Calculated properties

Formula & Symmetry & Case & experimental value & Functional & Remark & Highest-frequency Γ mode without LO–TO splitting [cm⁻¹] \\
\hline
Cd2SSe & P4/mmm & - & - & PBE & without LO-TO splitting & 184 \\
L12 Pt3Sn & - & - & - & PW91 & without LO-TO splitting & 162 \\
NbMoN2 & Pmm2 & - & - & MACE-MPA-0 (machine-learned potential) & without LO-TO splitting & 554 \\
Heusler Co2VSi & - & - & - & PBE & without LO-TO splitting & 310 \\
La2Cl3Br3 & P-6 & - & - & PET-MAD-S 1.6 (machine-learned potential) & without LO-TO splitting & 235 \\
Mn2Co5Pt & P4/mmm & - & - & PET-OMat-S (machine-learned potential) & without LO-TO splitting & 260 \\
Fe2CoNi2 & R-3m & - & - & MACE-MPA-0 (machine-learned potential) & without LO-TO splitting & 256 \\
Ge2Al2O5 & P-3m1 & - & - & rVV10 & without LO-TO splitting & 628 \\
SnS2 (stannic sulfide) & Fd-3m & - & SnS2 (P-3m1): highest zone-centre phonon = 339 cm⁻¹ (single crystal, room-temperature far-infrared reflectivity) & SevenNet-0 (machine-learned potential) & without LO-TO splitting & 289 \\
Li6SiCrO8 & Pm & - & - & PET-OMAD-S (machine-learned potential) & without LO-TO splitting & 917 \\
YAlO3 (yttrium monoaluminate) & R-3c & under uniaxial strain of -3.6% in the [0001] direction, other dimensions fixed & - & PET-OMat-S (machine-learned potential) & without LO-TO splitting & 778 \\
YCoGa5 & P4/mmm & at p = 3 GPa & - & PET-MAD-S 1.6 (machine-learned potential) & without LO-TO splitting & 266 \\
NaCl-type scandium monoantimonide & - & - & - & PBE & without LO-TO splitting & 208 \\
SiGe & R-3m & +1% [11-20] uniaxial strain & Si0.5Ge0.5 (diamond-type random alloy, Fd-3m): highest zone-centre phonon = 490 cm⁻¹ (film, 300 K, Raman scattering) & Tersoff (force field) & without LO-TO splitting & 504 \\
CdZnSe2 & P-4m2 & - & - & PBE+D4+SOC & without LO-TO splitting & 202 \\
GaCu2InO4 & P-3m1 & - & - & r2SCAN+D3(BJ) & without LO-TO splitting & 749 \\
SiSn & P63mc & - & - & r2SCAN & without LO-TO splitting & 349 \\
YSc2N3 & Immm & under uniaxial strain of +1% in the [100] direction, other dimensions fixed & - & r2SCAN & without LO-TO splitting & 546 \\
Na2TaBiO6 & P4/mmm & - & - & PBEsol & without LO-TO splitting & 753 \\
NaLi3H8N4 & C2 & at p = 3 GPa & - & PBEsol & without LO-TO splitting & 3406 \\
InGa2As2Sb & Imm2 & (001) biaxial strain, ε∥ = +2%, ε⊥ = 0 & - & PET-OMat-S (machine-learned potential) & without LO-TO splitting & 226 \\
rock-salt ZrC & Fm-3m & - & zone-centre TO phonon = 13 THz (zone-centre optical mode, TO and LO not distinguished) & PBEsol & without LO-TO splitting & 440 \\
TlBiS2 (thallium bismuth disulfide) & R-3m & -3.6% [11-20] uniaxial strain & - & PBEsol & without LO-TO splitting & 242 \\
La2SSe2 & P-6m2 & biaxially strained by -2.4% in the (10-10) plane & - & PBE & without LO-TO splitting & 309 \\